DFT results

[r2SCAN+rVV10] ScDySb in P4/nmm, tetragonal (remark: 4f moments left out; the magnetic order is undecided): magnetic moment = 0.11 μ_B/atom
[DFT-HSE06] Mn3Zn2O8 in P6_3mc, hexagonal (remark: the magnetic order is undecided): magnetic moment = 0.69 μ_B/atom
[DFT-r2SCAN] Ta2Ge in I4/mmm, tetragonal: formation energy from the elements = -0.18 eV per atom
[HSEsol] Cd8Mg7CaTe8Se8 in P1, triclinic: atomic volume = 30.4 Å3/atom
[DFT-r2SCAN] In8Mg4Sr in I4/mmm, tetragonal, (111) surface plane: surface formation energy = 0.54 J/m2
[DFT-r2SCAN] AlSr2O4 in I4/mmm, tetragonal: density = 4.91 g/cm^3, energy relative to competing phases = 60 meV atom⁻¹, cohesive energy = 5.56 eV per atom, Fermi-level density of states = 0.32 per eV per atom
[DFT-r2SCAN] AlVMn2 in Fm-3m, cubic: atomic volume = 13.9 Å3/atom
[DFT-r2SCAN] SrPd2Zn4 in Pnma: atomic volume = 17.6 Å3/atom
[DFT-r2SCAN] Ag2Mg3Ca in P6/mmm, hexagonal: G-modulus = 24 GPa, elastic modulus = 62 GPa
[DFT-r2SCAN] Al3VHf2 in R-3m, rhombohedral: magnetic moment = 0.00 μ_B/atom
[DFT-r2SCAN] LuNaO2 in R-3m, rhombohedral: G-modulus = 66 GPa, elastic modulus = 163 GPa
[r2SCAN+rVV10] Sc3S2 in P6_3mc, hexagonal: largest atomic magnetic moment = 0.26 Bohr magnetons, volume magnetization μ_0M = 0.11 T, spin polarization ratio at the Fermi energy (absolute value) = 27 %, energy advantage of parallel spin alignment over the best alternative arrangement = 12 meV per magnetic atom
[DFT-r2SCAN] Ni5Mn3 in P4/mmm, tetragonal: incompressibility = 169 GPa
[DFT-HSE06] Cu2SrO2 in I4_1/amd, tetragonal: computed minimum direct energy gap = 3.19 eV, computed band gap with SOC = 3.14 eV [experiment: band gap = 3.34 eV (polycrystal, spectroscopic ellipsometry), band gap = 3.3 eV (tetragonal, direct)]
[DFT-r2SCAN] Zn4Au in I4/m, tetragonal, (123) surface plane: work function φ = 4.25 eV
[DFT-r2SCAN] Gd3YO6 in R-3: largest atomic magnetic moment = 6.84 Bohr magnetons, volume magnetization μ_0M = 0.00 T, energy advantage of parallel spin alignment over the best alternative arrangement = -4 meV per magnetic atom